Calculations on Bi substituting for Sr in cubic SrTiO3 [Pm-3m] (1 in 8) with PET-OMat-S (machine-learned potential) yield a substitution energy of 5.25 eV.
Calculations on FeAgCuO4 [C2/c] with v2-sregTM yield an average DOS within approximately ±0.4 eV of the Fermi level of 0.402 states/eV per atom, a spin polarization around the Fermi energy of -63.60 % and a maximum spin magnetic moment on a single atom of 1.921 μ_B.
Calculations on neutral Li at an interstitial site in CaCoTeO$_{6}$ [P312] (27-atom host supercell) with r²SCAN (remark: doubtful: the run may have ended in a false, metastable or unconverged electronic or spin state) yield an average DOS within approximately ±0.4 eV of the Fermi level of 0.368 states/eV per atom, a spin polarization around the Fermi energy of -82.28 % and a maximum spin magnetic moment on a single atom of 0.549 μ_B.
Calculations on a (010)-oriented surface of TaCo$_{6}$Al$_{5}$ [Cmmm] (slab thickness = 6.1 Å) with HSE yield an average DOS within approximately ±0.2 eV of the Fermi level of 0.268 states/eV per atom, a spin polarization around the Fermi energy of -22.03 % and a maximum spin magnetic moment on a single atom of 1.487 μ_B.
Calculations on a (110)-oriented surface of Pd$_{4}$CuAl$_{3}$ [P4/mmm] (slab thickness = 6.4 Å) with HSE yield an average DOS within approximately ±0.2 eV of the Fermi level of 0.277 states/eV per atom.
With GGA-PBEsol, we obtain for the neutral Te vacancy (site 2 of 2) in Cd$_{6}$SSe$_{3}$Te$_{2}$ [Cm] (24-atom supercell, referenced to the pure elements) an energy of formation of 2.40 eV.
Calculations on a neutral Pd-on-Sc antisite defect in MgScPdNi [F$\bar{4}$3m] (32-atom host supercell) with LDA yield an average DOS within approximately ±0.4 eV of the Fermi level of 0.581 states/eV per atom.
Experiment gives TiPd2Sn (I4/mmm) a Debye temperature of 237 K (polycrystal, calorimetric, low-temperature specific heat). Calculations on TiPd$_{2}$Sn [I4/mmm] with PET-OMat-S (machine-learned potential) yield a C44 of 62.06 GPa, a polycrystalline Poisson's ratio ν (Hill average) of 0.414, a longitudinal wave velocity of the polycrystalline aggregate of 4.335 km/s, a transverse acoustic velocity v$_{T}$ in polycrystalline form of 1.662 km/s and an elastic-constant Debye temperature T$_{D}$ of 218.7 K.
Calculations on MgSn$_{2}$O$_{5}$ [Cmc2$_{1}$] with RS-DDH yield a calculated largest energy gap near the Fermi level of 4.692 eV and a calculated energy of the lowest unoccupied state relative to the highest occupied state of 4.692 eV.
With r²SCAN, we obtain for SrAuP [Pmmm] a ΔH$_{f}$ of -0.94 eV per atom.
Calculations on a Mn dopant on a Zr site in ScZrAuZn [P4mm] (1 out of 8) with optPBE-vdW yield an average DOS within approximately ±0.4 eV of the Fermi level of 0.856 states/eV per atom, a spin polarization around the Fermi energy of -3.59 %, a total spin magnetic moment of the cell of 4.106 μ_B and a maximum spin magnetic moment on a single atom of 3.706 μ_B.
With r2SCAN+rVV10, we obtain for a (110)-oriented surface of Co$_{2}$NiAl$_{3}$ [P4/mmm] (slab thickness = 8.0 Å) an electron work function of 4.92 eV.
Calculations on a Ga dopant on a Mn site in CaMnF$_{6}$ [Fm$\bar{3}$m] (1 out of 4) with WC yield a total spin magnetic moment of the cell of 8 μ_B and a maximum spin magnetic moment on a single atom of 2.461 μ_B.
With r2SCAN+D3(BJ)-ATM+SOC, we obtain for a (100)-oriented surface of HfZrAg [I4mm] (slab thickness = 4.8 Å) an electron work function of 3.62 eV.
With PET-MAD-S 1.6 (machine-learned potential), we obtain for a Nb dopant on a Sc site in rock salt ScSe (1 out of 16) a substitution energy of 2.81 eV.
With AM05, we obtain for a Zn dopant on an In site in InGa$_{2}$BAs$_{4}$ [R3m] (1 out of 4) (remark: doubtful: it includes the strain energy of another functional's geometry) a substitution energy of -0.21 eV.
With GGA-PBEsol, we obtain for Ti$_{3}$VC$_{2}$N$_{2}$ [Cm] a volume per atom of 9.3 A^3/atom.
With PET-OMAD-S (machine-learned potential), we obtain for a (010)-oriented surface of Mg$_{4}$La$_{2}$PtCu [Amm2] (slab thickness = 6.5 Å) a surface energy σ of 0.87 J/m2.
With GGA-PBEsol, we obtain for Sc$_{3}$RhGaAl$_{2}$SnGe [Pm] a bulk modulus K of 103 GPa.
Calculations on the neutral Ti vacancy (site 3 of 3) in Ti$_{7}$Co$_{3}$ [P6$_{3}$mc] (40-atom host supercell) with r²SCAN yield an average DOS within approximately ±0.4 eV of the Fermi level of 1.137 states/eV per atom.
Calculations on Ru2PtGa4 [I4/mmm] with r²SCAN yield a unit-cell parameter a of 5.943 Å and a unit-cell edge length c of 6.029 Å.
With MS-PBEl, we obtain for Sc$_{2}$HfGa [P4/mmm] (remark: doubtful: it includes the strain energy of another functional's geometry) a ΔH$_{f}$ of -0.31 eV per atom.
When bulk CuCd2InSe4 (alloy, F-43m) is measured, the band gap is 1.05 eV. Calculations on a (010)-oriented surface of CuCd$_{2}$InSe$_{4}$ [Cm] (slab thickness = 10.5 Å) with HISS yield a calculated lowest direct bandgap of 1.788 eV.
With HSE, we obtain for a (001)-oriented surface of ScCrO$_{3}$ [Pnma] (slab thickness = 7.5 Å) (remark: not the ground state) an average nearest-neighbor distance of 1.958 Å, a slab thickness d between the centres of the outermost atoms of 6.630 Å and a shortest interatomic distance d$_{min}$ of 1.908 Å.